With r²SCAN, we obtain for tetragonal VWGe<sub>2</sub>Si<sub>2</sub> (space group P4mm) a volume per atom of 13.9 Å³ per atom.
With GGA-PBE, we obtain for rhombohedral InBSb<sub>2</sub> (space group R3m) a volume per atom of 27.0 Å³ per atom.
Experimentally, AlSb (F-43m) at ambient pressure has a volume of 28.86 Å³/atom (diffraction). With DFT-LDA, we obtain for AlSb (aluminum antimonide) (at 4.5 gigapascals) a volume per atom of 26.9 Å³ per atom.
With DFT-LDA, we obtain for monoclinic Ta<sub>2</sub>ScYO<sub>8</sub> (space group P2) (+0.75% uniaxial strain parallel to [100]) a volume per atom of 11.5 Å³ per atom.